First-principles data

compound & space group & experimental value & method & result \\
\hline
MgCdVO4 & Cm & - & HSE06 & D$_{calc}$ 4.879 g/cm^3; mean nearest-neighbor separation 1.925 angstrom; unit cell dimension a 11.57 angstrom; cell parameter along the b axis 3.169 angstrom; lattice parameter c 5.070 angstrom; conventional-cell β 112.8 ° \\
cuprous aluminum tetrachloride & C2 & - & r2SCAN & D$_{calc}$ 2.585 g/cm^3; mean nearest-neighbor separation 2.183 angstrom; mean Al–neighbor distance (4 nearest neighbors) 2.155 angstrom \\
WPbF$_{6}$ & R-3 & - & PBEsol & D$_{calc}$ 5.883 g/cm^3; mean nearest-neighbor separation 2.021 angstrom; average distance from the W site to its 6 nearest neighbors 1.956 angstrom \\
Rh$_{5}$Ru & Cmmm & - & r2SCAN & D$_{calc}$ 12.46 g/cm^3; mean nearest-neighbor separation 2.663 angstrom; unit cell dimension a 3.792 angstrom; cell parameter along the b axis 11.40 angstrom; lattice parameter c 3.797 angstrom; average distance from the Rh site to its 12 nearest neighbors 2.687 angstrom \\
LiGeTaO5 & C2/c & a = 7.589, b = 8.13, c = 7.509 Å (diffraction structure determination, on the paper's own axes) & r2SCAN & D$_{calc}$ 5.880 g/cm^3; mean nearest-neighbor separation 1.830 angstrom; unit cell dimension a 6.315 angstrom; cell parameter along the b axis 9.075 angstrom; lattice parameter c 7.353 angstrom; conventional-cell β 114.1 ° \\
HfScCu & P4/nmm & - & r2SCAN & D$_{calc}$ 8.287 g/cm^3; mean nearest-neighbor separation 2.815 angstrom; unit cell dimension a 3.166 angstrom; lattice parameter c 11.47 angstrom; average distance from the Sc site to its 14 nearest neighbors 3.225 angstrom \\
TlO & I4/mmm & - & r2SCAN & D$_{calc}$ 9.018 g/cm^3; mean nearest-neighbor separation 2.295 angstrom; unit cell dimension a 4.064 angstrom; lattice parameter c 9.830 angstrom; average distance from the Tl site to its 4 nearest neighbors 2.295 angstrom \\
AlGaSb$_{2}$ & R3m & - & r2SCAN & D$_{calc}$ 4.830 g/cm^3; mean nearest-neighbor separation 2.664 angstrom; unit cell dimension a 4.358 angstrom; lattice parameter c 21.33 angstrom; smallest separation between any gallium atom and another atom 2.661 angstrom \\
Ga2Te2Se & I41md & - & HSE06 & D$_{calc}$ 4.478 g/cm^3; mean nearest-neighbor separation 2.478 angstrom; unit cell dimension a 7.558 angstrom; lattice parameter c 12.30 angstrom; mean Te–neighbor distance (3 nearest neighbors) 2.669 angstrom \\
IrRhCdAl & F-43m & - & r2SCAN & D$_{calc}$ 12.12 g/cm^3; mean nearest-neighbor separation 2.684 angstrom; unit cell dimension a 6.198 angstrom; average distance from the Al site to its 8 nearest neighbors 2.684 angstrom \\
AlGa$_{3}$SbAs$_{3}$ & P3m1 & - & r2SCAN & D$_{calc}$ 4.984 g/cm^3; mean nearest-neighbor separation 2.483 angstrom; unit cell dimension a 4.080 angstrom; lattice parameter c 13.46 angstrom; average distance from the Sb site to its 4 nearest neighbors 2.587 angstrom \\
Ta$_{2}$CTe$_{2}$ & R-3m & - & r²SCAN+D3(BJ) & D$_{calc}$ 10.48 g/cm^3; mean nearest-neighbor separation 2.478 angstrom; unit cell dimension a 3.416 angstrom; lattice parameter c 29.58 angstrom; average distance from the Te site to its 3 nearest neighbors 2.811 angstrom \\
Ga$_{2}$C & P-3m1 & - & r2SCAN & D$_{calc}$ 6.519 g/cm^3; mean nearest-neighbor separation 2.137 angstrom; unit cell dimension a 3.203 angstrom; lattice parameter c 4.342 angstrom; average distance from the Ga site to its 3 nearest neighbors 2.137 angstrom \\
InPt$_{2}$Al & Cmcm & - & r2SCAN & D$_{calc}$ 12.59 g/cm^3; mean nearest-neighbor separation 2.591 angstrom; unit cell dimension a 5.555 angstrom; cell parameter along the b axis 12.35 angstrom; lattice parameter c 4.093 angstrom; average distance from the Al site to its 12 nearest neighbors 2.827 angstrom \\
ZrCuGeSi & P4/nmm & - & r2SCAN & D$_{calc}$ 6.627 g/cm^3; mean nearest-neighbor separation 2.554 angstrom; unit cell dimension a 3.744 angstrom; lattice parameter c 9.132 angstrom; average distance from the Zr site to its 12 nearest neighbors 2.899 angstrom \\
RbKLiAs & P21/m & - & r2SCAN & D$_{calc}$ 2.682 g/cm^3; mean nearest-neighbor separation 2.964 angstrom; unit cell dimension a 6.336 angstrom; cell parameter along the b axis 6.052 angstrom; lattice parameter c 6.862 angstrom; conventional-cell β 103.7 ° \\